CdIr2Ga2 (P4/mbm, No. 127) by rMS-RPBEl -> average DOS within approximately ±0.2 eV of the Fermi level 0.260 states/eV per atom
lithium niobate-type MgTiO3 by PBEsol -> bulk modulus B_0 171 GPa; vs measured: MgTiO3 (R-3): bulk modulus = 161 GPa (single crystal, high-pressure single-crystal X-ray diffraction)